With PBEsol, we obtain for rutile WO2 (P42/mnm) a V/N of 11.0 Å³ per atom. Measurements on WO2 (P21/c) find a volume of 11.09 Å³/atom (diffraction).
Calculations on monoclinic Ti3VO8 (Cm) with PBE yield a V/N of 12.0 Å³ per atom.
With PBE, we obtain for monoclinic CoGe a V/N of 13.4 Å³ per atom.
With PBE+D3(BJ), we obtain for monoclinic Se2S (C2) a V/N of 23.5 Å³ per atom.
Calculations on Ta2W2Mo3 (C2/m) with EAM (force field) yield a V/N of 16.3 Å³ per atom.
With PBEsol, we obtain for NiAu (C2/m) a V/N of 13.7 Å³ per atom.
Calculations on monoclinic ordered V2Mo0.5W0.5O8 (C2) with r2SCAN yield a V/N of 12.9 Å³ per atom.
Calculations on Sn2Ge2Te3Se (Cm) with PET-OMat-S (machine-learned potential) yield a V/N of 30.4 Å³ per atom.
Calculations on rhombohedral MgSnO3 (R32) with LDA yield a V/N of 11.2 Å³ per atom.
Calculations on orthorhombic ordered In0.5Al0.5As0.5Sb0.5 (Pmm2) with PBE yield a V/N of 29.5 Å³ per atom.
Calculations on Cs2LiVS4 (Fddd) with MACE-MPA-0 (machine-learned potential) yield a V/N of 33.0 Å³ per atom. When it is measured, the volume is 29.98 Å³/atom (diffraction).
With MACE-MPA-0 (machine-learned potential), we obtain for monoclinic ScGaAl2O6 (Cm) a V/N of 10.9 Å³ per atom.